DFT results

GGA-PBEsol predicts that Bi2O2Te (I4/mmm) has a volume of 19.9 Å³/atom.
GFN1-xTB (tight binding) gives trigonal Sn5SiGe6 (P31m, trigonal) a volume of 27.2 Å³/atom.
MACE-MPA-0+D3(BJ) (machine-learned potential) gives orthorhombic ZnInAlO4 (Imma, orthorhombic) a volume of 11.3 Å³/atom.
PBE+D3(BJ) gives monoclinic NbWS4 (Cm, monoclinic) a volume of 17.7 Å³/atom.
LAK gives tetragonal PbSiGe2 (I-42d, tetragonal) a volume of 27.4 Å³/atom.
SevenNet-l3i5 (machine-learned potential) gives MnRe3Ni8In4 (Pm-3m) a volume of 14.1 Å³/atom.
PET-OMAD-S (machine-learned potential) predicts that orthorhombic Ag2GeO3 (Pmmn, orthorhombic) has a volume of 13.5 Å³/atom.
PET-OMAD-S (machine-learned potential) gives rhombohedral TiBi2AlO6 (R-3, rhombohedral) a volume of 11.4 Å³/atom.
GGA-PBE gives tetragonal TaAl (P4/mmm, tetragonal) a volume of 16.8 Å³/atom.
GGA-PBEsol gives tetragonal TiZrO4 (I-4m2, tetragonal) a volume of 12.8 Å³/atom.
PET-OMAD-S (machine-learned potential) gives tetragonal HfZrN2 (P4/mmm, tetragonal) a volume of 11.6 Å³/atom.
rev-vdW-DF2 predicts that orthorhombic Ge4SSe3 (Pmc2_1, orthorhombic) has a volume of 22.8 Å³/atom.
MACE-MPA-0 (machine-learned potential) predicts that Zn4TeSeS2 (P-42m) has a volume of 23.4 Å³/atom.
r²SCAN gives orthorhombic Hg8SSeTe6 (Pmm2, orthorhombic) a volume of 33.5 Å³/atom.
MACE-MPA-0 (machine-learned potential) predicts that chalcopyrite CdGeAs2 has a volume of 26.3 Å³/atom.
r²SCAN gives AuCu3-type LaPb3 a volume of 30.3 Å³/atom. Experimentally, it has a volume of 30.16 Å³/atom (diffraction).